formula  space group  case  functional  remark  result  experiment
B2 cobalt aluminide  Pm-3m  -  MACE-MPA-0 (machine-learned potential)  -  longitudinal speed of sound in a polycrystal 7.475 km/s; transverse speed of sound in a polycrystal 4.339 km/s; elastic Debye temperature 633.7 K  Debye temperature = 630 K (calorimetric, adiabatic low-temperature calorimetry)
monoclinic V4Sn2O9F2  C2/m  -  DFT (r2SCAN)  -  largest spin moment on one atom 1.160 μB  -
trigonal CrVAs2 (chromium vanadium arsenide)  P-3m1  -  DFT (PBE)  doubtful: it includes the strain energy of another functional's geometry  formation energy -0.28 eV per atom  -
monoclinic ordered ZnSe0.5Te0.5  Pm  Pm configuration, 56% heteroatomic pairs  HSE06@PBE  -  computed band gap 1.99 eV  ZnSe0.5Te0.5 (alloy, F-43m): band gap = 2.3 eV
MgZnO2  P3m1  +1.5% biaxial strain in the (0001) plane  DFT (PBEsol)  -  volume 12.1 Å³ per atom  -
monoclinic ordered Sc0.5In0.5N  C2/m  -  PET-MAD-S 1.6+D3(BJ) (machine-learned potential)  -  formation energy -1.13 eV per atom  -
rhombohedral Ta3Ti2V2C7 (tantalum titanium vanadium carbide)  R-3m  -1.5% (11-20) biaxial strain  DFT (PBEsol)  -  density of states within about 0.4 eV of the Fermi level 0.349 states/eV per atom; energy relative to the unstrained cell 9.545 meV/atom; mean in-plane stress, positive in tension -10.42 GPa  -
layered LiRhO2  R-3m  -  DFT (PBEsol)  -  volume 9.3 Å³ per atom  -
orthorhombic lead scandium niobate (Pb2ScNbO6)  Amm2  -  DFT (PBEsol)  -  longest distance from Nb to its first shell of neighbours 1.952 Å  -
tetragonal PbZrTe3 (lead zirconium telluride)  P4mm  -  MACE-MPA-0 (machine-learned potential)  doubtful: it relaxed to a cell whose proportions differ from the given one's by over 8%; without LO-TO splitting  highest zone-center phonon 214 cm⁻¹  -
tetragonal ordered Hf0.5Ti0.5N  P4/mmm  at 10 gigapascals  PET-OMAD-S (machine-learned potential)  -  volume 10.1 Å³ per atom  -
trigonal Cu3In2ScO6 (copper indium scandium oxide)  P-3m1  -  DFT (PBEsol)  -  formation energy -1.60 eV per atom  -
Zn2SSe  P-4m2  -  HSE06@PBE  -  computed band gap 2.51 eV  -
triclinic CdSnSiGeO7  P1  +2.4% [010] uniaxial strain, lateral dimensions fixed  DFT (PBEsol)  -  electron effective mass 0.29 electron masses  -
orthorhombic Ag5CuGaSn intermetallic  Pmm2  at 5 gigapascals  DFT (PBE)  -  volume 16.8 Å³ per atom  -
hexagonal ordered Ni2Si0.25Ge0.75  P-6m2  at 8 gigapascals  DFT (PBE)  -  density of states within about 0.4 eV of the Fermi level 0.534 states/eV per atom  -